DFT results

Calculations on TmMnGe (P-62m) with r2SCAN (remark: 4f moments left out) yield a maximum magnetic moment on an individual atom of 3.75 Bohr magnetons, a magnetisation μ0M of 0.00 T, a Fermi-level spin polarization magnitude of 0.00 % and an energy gain of the FM state over the most stable alternative spin configuration of -17 meV per magnetic atom.

Calculations on BiCd2O2(AsO4) (Cmc21) with r2SCAN yield an ε∞ (r2SCAN) of 4.16.

Calculations on TaNb6In (Pm-3) with r2SCAN yield an E_form of -0.07 eV atom⁻¹.

With r2SCAN, we obtain for Gd5Y3O12 (C2/c) an E_form of -3.78 eV atom⁻¹.

With r2SCAN, we obtain for SrCa3O4 (R-3m) a bulk modulus of 110 GPa.

Calculations on Na24Er7ScBr48 (P-1) with r2SCAN+rVV10 yield a modulus of rigidity (G) of 11 GPa and a modulus of elasticity of 28 GPa.

Calculations on interstitial In in Sn3GeO8 (Immm) with the study of a defect (r2SCAN, against HSE06's band edges) yield a mid-gap defect formation energy in the most favourable chemical-potential limit of 1.00 eV and an interstitial E_f at EF = Eg/2 (elemental chemical potential) of 0.41 eV.

Calculations on scheelite-type PbWO4 (I41/a) with HSE06 yield an average volume per atom of 15.3 Å3/atom. Experiment gives it a volume of 15.04 Å³/atom (290 K, diffraction).

With r2SCAN, we obtain for V9Fe3Ga4 (Pm) an energy cost of the most favourable interchange of two atoms of different species of -0.23 eV.

Calculations on a (301) slab of guanajuatite (Bi2Se3) with r2SCAN+D4 yield a specific surface energy of 0.29 J m-2.

With DD-r2SCANH with spin-orbit coupling, we obtain for AgAl3As2Te2 (P-4m2) a calculated band gap of 1.72 eV.

Calculations on TbWB4 (Pbam) with r2SCAN yield an average volume per atom of 10.6 Å3/atom.

Calculations on GaSn16(BF4)7F28 (Cm) with HSE06 yield a calculated band gap with SOC of 4.93 eV.

With r2SCAN+rVV10, we obtain for TlGaTe2 (I4/mcm) a mass density of 7.36 g/cm³, a cohesive energy of 2.64 eV atom⁻¹ and an electronic density of states at the Fermi level N(EF) of 0.134 per eV per atom.

With r2SCAN, we obtain for a (100) slab of LiIr4Al3 (I4/mmm) (remark: on (100), O next to Al, Ir and Li, H to Ir and Li) a final-state energy for H2O dissociation onto adjacent sites (r2SCAN) of -2.15 eV.

With r2SCAN, we obtain for a (102) slab of PrIrAl4Si2 (P4/mmm) an electron work function of 4.29 eV.